Calculated properties

We ran r2SCAN on Zn₄SnSiO₈ (space group F4̄3m) and found that its highest zone-centre vibration of the computed cell is 776.7 cm⁻¹.

We ran PBE+D3(BJ) on a sheet of TaS2 (space group R-3m) (2 layers) and found that its density of states within about 0.2 eV of the Fermi level is 0.482 states/eV per atom.

We ran PBEsol on the HfMoO₅ (100) surface (space group Pmn2₁) (thickness t = 5.7 Å) and found that its surface energy is 0.4 J/m2.

We ran LDA on Cs₂Zn₂B₂AsP₃O₁₆ (space group P1) and found that its volume is 14 Å³/atom.

When the (110) surface of zinc-blende HgSe (space group F-43m) (20.0 Å film) is calculated with HSE06, the ionization energy is 5.8 eV. As measured, HgSe (F-43m) has an ionisation energy of 5.8 eV (photoelectric threshold).

When a slab cut parallel to the (0001) plane of lutetia (Lu₂O₃) (approximately 12 Å thick, with S on the outermost O sites) is calculated with HSE06, the computed band gap is 3.3 eV.

We ran LDA on a two-dimensional crystal of graphite (carbon) (space group P6₃/mmc) (5-layer-thick film) and found that its work function is 4.5 eV. When C (graphene, P63/mmc) is measured, the work function is 4.34 eV (monolayer, film).

We ran PET-MAD-S 1.6 (machine-learned potential) on In₃PAsSb (space group Cm) and found that its shear modulus (Hill average) is 24.22 GPa, its Young's modulus (Hill average) is 63.16 GPa, its Poisson's ratio (Hill average) is 0.304, its Vickers hardness (empirical estimate) is 3.657 GPa, its longitudinal speed of sound in a polycrystal is 3.997 km/s and its transverse speed of sound in a polycrystal is 2.122 km/s.

When a sheet of beta-GaSe (space group P63/mmc) (2 layers) is calculated with PBE+D3(BJ), the electron affinity is 3.9 eV. As measured, GaSe (phase not stated) has an electron affinity of 3.35 eV.

When SnSb₂Se₂Te₂ (space group R3m) is calculated with SCAN (remark: doubtful: it includes the strain energy of another functional's geometry), the energy of formation is -0.2 eV/atom.

We ran PBE on the (010) surface of SnGeN2 (space group Ima2) (11.7 Å film) and found that its mean distance to the nearest neighbour is 1.941 Å, its distance between the film's outermost nuclei is 9.851 Å and its shortest distance between two atoms is 1.747 Å.

We ran r2SCAN on a slab cut parallel to the (100) plane of vanadium dioxide (VO₂) (approximately 9 Å thick, with Se on the outermost O sites) and found that its net moment is 0.4 μB/atom.